TPSS gives gallium incorporated on the zinc sublattice (Ga_Zn) (site 2 of 4) in MgZn2O3 [P3m1, No. 156] (1 in 12) a calculated widest gap near the Fermi level of 1.060 eV and a calculated gap between filled and empty levels of 0.000 eV. Experimentally, MgZn2O3 (alloy, P63mc) has a band gap of 3.99 eV (film, optical transmission). revPBE+D3(BJ) predicts that Ge3Si3N8 [P-6] has a calculated widest gap near the Fermi level of 3.313 eV and a calculated gap between filled and empty levels of 3.313 eV. HSE06@PBE gives ZnCd3S4 [P-43m, No. 215] a calculated widest gap near the Fermi level of 2.123 eV and a calculated gap between filled and empty levels of 2.123 eV. PBE0 gives Hg2SeTe [P3m1] a calculated widest gap near the Fermi level of 0.925 eV and a calculated gap between filled and empty levels of 0.925 eV. HSE06 predicts that GaAlB3N5 [R3m, No. 160] has a calculated widest gap near the Fermi level of 3.586 eV and a calculated gap between filled and empty levels of 3.586 eV. PBEsol gives a two-dimensional structure of BiSb3SeTe5 a calculated widest gap near the Fermi level of 0.571 eV and a calculated gap between filled and empty levels of 0.571 eV. HSE03 predicts that Pb3CdSSe3 [R3m] has a calculated widest gap near the Fermi level of 0.876 eV and a calculated gap between filled and empty levels of 0.876 eV. HSEsol gives nitrogen incorporated on the oxygen sublattice (N_O) (site 4 of 4) in SrPbTi2O6 [Pmm2, No. 25] (16.7% N) (remark: doubtful) a calculated widest gap near the Fermi level of 1.734 eV. In experiments on Pb0.5Sr0.5TiO3 (alloy), the optical gap is 3.55 eV (film). PBEsol gives a neutral Ga vacancy in zinc-blende GaP [F-43m] (32-atom cell) (remark: doubtful: the moment doesn't fit the electron count, so bands are partly filled on this k-mesh) a calculated widest gap near the Fermi level of 1.195 eV and a calculated gap between filled and empty levels of 0.000 eV. As measured, undoped GaP (zincblende, F-43m) has a band gap of 2.25 eV (300 K). PBE+D3(BJ) predicts that a neutral tellurium antisite on the selenium site (Te_Se) (site 3 of 6) in W3MoSe6Te2 [P3m1, No. 156] (36-atom cell) has a calculated widest gap near the Fermi level of 0.363 eV and a calculated gap between filled and empty levels of 0.363 eV. PBEsol gives sodium incorporated on the cadmium sublattice (Na_Cd) (next to 4 Br and 2 S) in CdSbS2Br [C2/m, No. 12] (1 in 6) a calculated widest gap near the Fermi level of 1.597 eV and a calculated gap between filled and empty levels of 0.000 eV. PBE predicts that a neutral tellurium antisite on the selenium site (Te_Se) (3-fold site) in a sheet of GeSb2Se2Te2 (28-atom cell) has a calculated widest gap near the Fermi level of 0.348 eV and a calculated gap between filled and empty levels of 0.348 eV. HSE06 predicts that cubic K3Sb [Fm-3m, No. 225] has a calculated widest gap near the Fermi level of 1.519 eV and a calculated gap between filled and empty levels of 1.519 eV. Experimentally, it has a band gap of 1.4 eV (cubic, p-type). PBEsol predicts that a neutral oxygen-site vacancy (V_O) (next to 2 Zr) in Pb2ZrTiO6 [Pm, No. 6] (30-atom cell) has a calculated widest gap near the Fermi level of 1.356 eV and a calculated gap between filled and empty levels of 0.612 eV. HSEsol predicts that BaSrTi2O6 [P4mm, No. 99] has a calculated widest gap near the Fermi level of 3.262 eV and a calculated gap between filled and empty levels of 3.262 eV. In the lab, Ba0.5Sr0.5TiO3 (alloy, Pm-3m) shows an optical gap of 3.2 eV (film, spin-coated at 8000 rpm on Si, annealed at 850 C, Tauc plot from reflectance). HSEsol gives tantalum incorporated on the zirconium sublattice (Ta_Zr) (site 1 of 2) in HfZr3O8 [I-42m, No. 121] (1 in 12) a calculated widest gap near the Fermi level of 4.227 eV, a calculated gap between filled and empty levels of 1.061 eV and a net spin moment of the cell of 1 μB.